Calculations on orthorhombic BaSrSb2As (space group Fmmm, #69) with PBE yield a volume of 33 A^3/atom. With r2SCAN, we obtain for trigonal FeS (iron monosulfide) (space group P321, #150) a volume of 15 A^3/atom. In the lab, FeS (P-62c) shows a volume of 15.10 Å³/atom (diffraction).